With hybrid DFT (HSE06), we obtain for Ag2CuHgCl6 [P1] a calculated electronic band gap of 2.05 eV.
Calculations on RaW(PO4)2 [#12] with hybrid DFT (HSE06) yield a calculated electronic band gap of 1.75 eV.
With hybrid DFT (HSE06), we obtain for Th2Se3 [#62] a calculated electronic band gap of 0.00 eV.
With hybrid DFT (HSE06), we obtain for K2NbCl6 [#128] a calculated electronic band gap of 1.40 eV.
With hybrid DFT (HSE06), we obtain for TiV2Se4 [#12] a calculated electronic band gap of 0.60 eV.
Calculations on CoNi2Ga6 [#164] with DFT (r2SCAN) yield a calculated electronic band gap of 0.00 eV.
Calculations on Sr2YbSbBr3 [#123] with r2SCAN+rVV10 yield a calculated electronic band gap of 0.43 eV.
With hybrid DFT (HSE06), we obtain for CaTeF6 [#225] a calculated electronic band gap of 5.75 eV.
With hybrid DFT (HSE06), we obtain for AgSb3S6 [P21/m] a calculated electronic band gap of 0.00 eV.
Calculations on BaCoF5 [C2/m] with hybrid DFT (HSE06) yield a calculated electronic band gap of 4.06 eV.
With r2SCAN+rVV10, we obtain for CsRb4CuP2 [#194] a calculated electronic band gap of 0.41 eV.
With hybrid DFT (HSE06), we obtain for KVO3 [#11] a calculated electronic band gap of 4.09 eV. In the lab, KVO3 (Pbcm) shows a band gap of 3.1 eV (powder, 295 K, diffuse reflectance).
With hybrid DFT (HSE06), we obtain for Ag4SeS [Imma] a calculated electronic band gap of 0.00 eV.
Calculations on Ba3(PO4)2 [#14] with hybrid DFT (HSE06) yield a calculated electronic band gap of 5.82 eV.
With hybrid DFT (HSE06), we obtain for C16H48Si8 [#2] a calculated electronic band gap of 4.43 eV.
Calculations on Ba3InCl3F6 [#176] with hybrid DFT (HSE06) yield a calculated electronic band gap of 5.74 eV.
Calculations on TiAuGa2 [#123] with DFT (r2SCAN) yield a calculated electronic band gap of 0.00 eV.
With hybrid DFT (HSE06), we obtain for BaGeV2O8 [P-3] a calculated electronic band gap of 4.80 eV.
Calculations on Gd2Mo4O15 [#2] with hybrid DFT (HSE06) yield a calculated electronic band gap of 3.81 eV.
With DFT (r2SCAN), we obtain for Y2Pd3AuAl4 [#115] a calculated electronic band gap of 0.00 eV.
With hybrid DFT (HSE06), we obtain for Co2NiSi2 [#127] a calculated electronic band gap of 0.00 eV.
With hybrid DFT (HSE06), we obtain for alpha-HgCrO4 a calculated electronic band gap of 3.00 eV.
Calculations on Mg3PtH6 [#36] with hybrid DFT (HSE06) yield a calculated electronic band gap of 1.83 eV.
With hybrid DFT (HSE06), we obtain for PtTe2 [P-3m1] a calculated electronic band gap of 0.00 eV. Experimentally, PtTe2 (layered 1T, P-3m1) has a band gap of 0.5 eV (monolayer, scanning tunneling spectroscopy).
Calculations on EuDyPd2In4 [#38] with DFT (r2SCAN) (remark: 4f levels left out) yield a calculated electronic band gap of 0.00 eV.
Calculations on Li2GdYF8 [#82] with hybrid DFT (HSE06) yield a calculated electronic band gap of 10.14 eV.
Calculations on CaEuAsCl [#160] with hybrid DFT (HSE06) yield a calculated electronic band gap of 1.16 eV.
Calculations on Sc2RuPd [#123] with DFT (r2SCAN) yield a calculated electronic band gap of 0.00 eV.
With hybrid DFT (HSE06), we obtain for Sc2HfSe4 [#65] a calculated electronic band gap of 0.00 eV.
With hybrid DFT (HSE06), we obtain for CeCuSe2 [P21/c] a calculated electronic band gap of 1.66 eV.
Calculations on RbKCaH4 [#107] with hybrid DFT (HSE06) yield a calculated electronic band gap of 4.49 eV.
Calculations on K7(P6O18)(NO3)·H2O [#1] with hybrid DFT (HSE06) yield a calculated electronic band gap of 5.82 eV.